DFT results

- Al₉Co₄Zr₁₁ (#65): r2SCAN volume 18 Å³/atom
- In₄AgCa (#63): revTPSS volume 24 Å³/atom
- PdCuBiS₃ (#19): r²SCAN+rVV10 volume 20 Å³/atom
- WHf₄₄B₉₀ (#65): r2SCAN volume 10 Å³/atom
- Ni₃Sc₂Ge₅ (#36): r2SCAN volume 15 Å³/atom
- Tl2Cu2Zr3S8 (C2/m): r2SCAN volume 23 Å³/atom
- GaInZnTe₄ (#82): r²SCAN+rVV10 volume 32 Å³/atom
- cubic ZrOS: r²SCAN+rVV10 volume 15 Å³/atom [experimental value: volume = 15.40 Å³/atom (diffraction)]
- EuSr₃O₄ (#65): r²SCAN+rVV10 volume 17 Å³/atom
- Ga₅FeU (#123): r2SCAN volume 18 Å³/atom
- CdMgGe₂As₄ (#82): HSEsol volume 24 Å³/atom
- AuCu3-type Sn₃Th: r²SCAN+rVV10 volume 26 Å³/atom [experimental value: volume = 26.31 Å³/atom (diffraction)]
- BeCu₂GeSe₄ (#121): HSE06+D3 volume 20 Å³/atom
- ZnPt₃La₂Si₄ (#115): r2SCAN volume 18 Å³/atom
- InZnZr (#65): r2SCAN volume 20 Å³/atom
- Y7Mn8TiTe8O48 (P-1): r²SCAN+U volume 12 Å³/atom
- GaY₂₄La₇O₄₈ (#148): HSE06 volume 15 Å³/atom
- MgSb₂Te₄ (#166): HSE06+D3 volume 29 Å³/atom
- HfSrP₂ (#166): r2SCAN volume 23 Å³/atom
- ZnAuPd₆ (#225): PBEsol volume 15 Å³/atom
- TaWN (P4/nmm): r2SCAN volume 12 Å³/atom
- RuN2 (Pnnm): PBEsol volume 9 Å³/atom
- TiTe₇Se₈O₃₂ (#1): r²SCANh volume 16 Å³/atom
- LiCoGa5 (P4/mmm): r2SCAN volume 15 Å³/atom
- RhSb2 (P21/c): r²SCAN+rVV10 volume 22 Å³/atom [experimental value: volume = 21.58 Å³/atom (diffraction)]
- La2ReO5 (I4/m): r2SCAN volume 15 Å³/atom
- Zr₁₆C (#164), spin polarization neglected: r2SCAN volume 23 Å³/atom
- BaCuZn2 (Cmcm): r2SCAN volume 23 Å³/atom
- RuCd₂₄Hg₇Te₃₂ (#111): r²SCAN+rVV10 volume 34 Å³/atom
- CuNdSb₂ (#129), spin polarization neglected: r²SCAN+rVV10 volume 24 Å³/atom [experimental value: CuNdSb2 (P4/nmm): volume = 23.15 Å³/atom (diffraction)]
- Sc₃SeS₂ (#12): r²SCAN+rVV10 volume 18 Å³/atom
- Ag₃Pd₆Ge (#11): r2SCAN volume 16 Å³/atom